According to optB88-vdW, SbO2 (Fm-3m) (at 16 GPa) has a volume of 11 Å³/atom. As measured, SbO2 (Pna21) at ambient pressure has a volume of 12.90 Å³/atom (diffraction). According to SCAN, rock salt ScN (Fm-3m) has a volume of 11 Å³/atom. When it is measured, the volume is 11.46 Å³/atom (diffraction). At the PET-OMat-S (machine-learned potential) level, NiCoGeSi (Pmc21) shows a volume of 13 Å³/atom. According to DFT-PBE, InSc2N3 (P-3m1) (-0.8% biaxial strain in the (0001) plane) has a volume of 12 Å³/atom. At the DFT (LDA) level, ordered In0.25Ga0.5Al0.25Sb (R3m) shows a volume of 29 Å³/atom. According to DFT-PBEsol, NbTiGe2Si2 (C2) (uniaxial strain ε = +0.5% along [100]) has a volume of 15 Å³/atom. At the DFT-PBE level, Ta2O5 (Pmmn) ((010) biaxial strain, ε = -0.5%) shows a volume of 14 Å³/atom. As measured, unstrained Ta2O5 (Pmmm) has a volume of 12.73 Å³/atom (diffraction). At the DFT-PBE level, Fe5Y3Ge (Imma) shows a volume of 18 Å³/atom. According to PET-OMat-S (machine-learned potential), Cs2ClBr (C2/m) (-0.8% biaxial strain in the (001) plane) has a volume of 47 Å³/atom. According to DFT-PBEsol, SnTaSi8C10 (R3m) has a volume of 11 Å³/atom. According to DFT (LDA), TiZrHfTe6 (R3) has a volume of 27 Å³/atom. According to DFT (LDA), InAgAuPd (F-43m) ((111) biaxial strain, ε = +1.5%) has a volume of 17 Å³/atom. According to MACE-MPA-0 (machine-learned potential), SnSc2CdO6 (P-6m2) has a volume of 14 Å³/atom. At the r²SCAN+D3(BJ) level, BrF3 (Cmc21) (remark: doubtful) shows a volume of 15 Å³/atom. In the lab, it shows a volume of 16.07 Å³/atom (diffraction). According to PBEsol+D3, PbGeO3 (Pm-3m) has a volume of 11 Å³/atom. In experiments on PbGeO3 (R-3), the volume is 17.08 Å³/atom (293 K, diffraction). At the DFT-PBEsol level, ordered Cd0.5Hg0.5S0.5Te0.5 (P4/mmm) shows a volume of 24 Å³/atom. At the r²SCAN+D3(BJ) level, Ga2AlBAs4 (P3m1) shows a volume of 20 Å³/atom. At the PET-OMat-S (machine-learned potential) level, CdAl2 (P-3m1) shows a volume of 19 Å³/atom. According to DFT-r2SCAN, Ta (Im-3m) (at p = 6 GPa) has a volume of 18 Å³/atom. In experiments on Ta (Im-3m) at ambient pressure, the volume is 18.06 Å³/atom (diffraction). At the DFT-r2SCAN level, stannite GaZn2CuS4 (uniaxial strain ε = -1% along [001]) shows a volume of 19 Å³/atom. Experiment gives unstrained GaZn2CuS4 (I-42m) a volume of 19.03 Å³/atom (299 K, diffraction). At the DFT-PBEsol level, cubic perovskite PbCsF3 shows a volume of 22 Å³/atom. Measurements on PbCsF3 (Pm-3m) find a volume of 21.77 Å³/atom (diffraction). According to DFT-PBEsol, AlGa2N3 (P63mc) has a volume of 11 Å³/atom. According to rVV10, GeSb2Te4 (R3m) has a volume of 33 Å³/atom. According to DFT-PBE, RuNi3Si8 (P4/mmm) has a volume of 14 Å³/atom.